First-principles data

r2SCAN predicts that Ca3P2F4 (Pmm2, orthorhombic) has a formation enthalpy of -3.08 eV/atom.
r2SCAN gives Rh4AgIn5 (P4/m) (no spin) a formation enthalpy of -0.40 eV/atom.
r2SCAN gives Ag5MgLi5Sb4 (Pm, monoclinic) a formation enthalpy of -0.37 eV/atom.
r2SCAN+rVV10 gives GaGeAsSe (R3m, rhombohedral) a formation enthalpy of -0.36 eV/atom.
r2SCAN gives Al4Na2O7 (P-1, triclinic) a formation enthalpy of -2.96 eV/atom.
r2SCAN+rVV10 predicts that ordered Rb0.5K0.5Te (Pbam, orthorhombic) has a formation enthalpy of -0.99 eV/atom.
r2SCAN predicts that SnCdAg2Se4 (Pc, monoclinic) has a formation enthalpy of -0.42 eV/atom. In experiments on SnCdAg2Se4 (orthorhombic, Cmc21), the formation enthalpy is -300.8 kJ/mol (298 K, EMF).
r2SCAN+rVV10 gives TaHfBa2O6 (Fm-3m, cubic) a formation enthalpy of -3.46 eV/atom.
r2SCAN+rVV10 predicts that Sn3PbSe4 (Pm, monoclinic) has a formation enthalpy of -0.52 eV/atom.
r2SCAN predicts that GaCo8Fe4Mn3 (P4/mmm, tetragonal) has a formation enthalpy of -0.22 eV/atom.
r2SCAN predicts that Sc4Os7Ge6 (Im-3m) has a formation enthalpy of -0.48 eV/atom.
r2SCAN predicts that LuS (P-6m2, hexagonal) has a formation enthalpy of -1.99 eV/atom. As measured, LuS (Fm-3m) has a formation enthalpy of -416.6 kJ/mol (powder, 298 K, Knudsen effusion mass spectrometry with Gibbs-Duhem integration).